Within HSEsol, HfSi₂O₆ (C222) (cell parameters taken from TiSi₂O₆) is found to have a computed energy band gap of 6.64 eV.
TaNbCo6 (P4/mmm) (at 4 GPa) was studied in r2SCAN meta-GGA, where its computed energy band gap equals 0.00 eV.
Within DFT (PBEsol), Zr₄AlGe (P6̄m2) is found to have a computed energy band gap of 0.00 eV.
Within DFT (PBE), ordered Mg₀.₅Hg₀.₂₅Zn₀.₂₅O (Amm2) is found to have a computed energy band gap of 0.68 eV.
Within GW (G0W0@PBE), YNbO₄ (P4̄m2) is found to have a computed energy band gap of 2.85 eV. Experiment gives YNbO4 (C2/c) an optical gap of 4.4 eV (at an unstated temperature, from Tauc plots of transmittance, on a single crystal).
Within HSE06@PBE, K₃TaNb₂O₉ (Cmmm) (under uniaxial strain of +1% in the [010] direction) is found to have a computed energy band gap of 3.55 eV.
ordered Sc₀.₅Al₀.₅N (P3m1) (uniaxial [112̄0] strain of -3.6%, laterally clamped) was studied in GW (G0W0@PBEsol), where its computed energy band gap equals 4.43 eV.
Within PBE0@PBE, YLuO₃ (P3m1) (under biaxial strain of -3% in the (0001) plane) is found to have a computed energy band gap of 6.79 eV.
Within DFT (PBE), NaInClI (P4/mmm) (on the lattice of NaLiClI) is found to have a computed energy band gap of 0.00 eV.
Within HSE06 hybrid DFT, β-LiAsSe₂ is found to have a computed energy band gap of 0.73 eV. In the lab, it shows a band gap of 1.06 eV (powder).
Within GLLB-SC, Sn₃N₄ (I4̄3d) is found to have a computed energy band gap of 0.98 eV. Experiment gives Sn3N4 (γ, spinel, Fd-3m) a band gap of 1.6 eV (direct, approximate).
Within HSE06@PBE, ordered Sn₀.₇₅Si₀.₂₅O₂ (R3̄) is found to have a computed energy band gap of 2.96 eV.
Within DFT (PBEsol), SnBi (I-4m2) (+3.6% biaxial strain in the (100) plane) is found to have a computed energy band gap of 0.00 eV.
Within HSE06 hybrid DFT, ordered Ba₀.₅Sr₀.₅ZrO₃ (Amm2) (under uniaxial strain of +2.4% in the [001] direction) is found to have a computed energy band gap of 4.77 eV.
Within revTPSS, YSc3Al2N6 (P-3m1) (remark: doubtful: the gap is so narrow that the bands may be crossed or inverted) is found to have a computed energy band gap of 0.14 eV.
ordered Cd₀.₅Zn₀.₅S (P4̄m2) was studied in TPSS, where its computed energy band gap equals 1.55 eV.